DFT results

- AlCuAu2 in I-4m2: r2SCAN (remark: doubtful) average v_F 10.08 10⁵ m/s
- cubic rhenium(VI) oxide in Pm-3m, +2.4% (001) biaxial strain: PBEsol average v_F 8.365 10⁵ m/s, polarization-averaged intraband plasma energy 5.590 eV, free-carrier plasma energy in the ab plane 5.531 eV, ω_p ∥ c 5.706 eV, orientation-averaged ρλ product 13.42 10⁻¹⁶ Ω m², basal-plane resistivity scaling figure of merit (ρ_0λ) 13.45 10⁻¹⁶ Ω m² [measured: ReO3 (Pm-3m): plasma energy 5.5 eV (by Drude analysis of optical data, on a bulk sample)]
- B2 RuSc in Pm-3m: PBE+SOC (remark: doubtful) average v_F 4.823 10⁵ m/s
- B2 CuSc in Pm-3m, constrained to the ScPt lattice: r2SCAN (remark: doubtful) average v_F 5.286 10⁵ m/s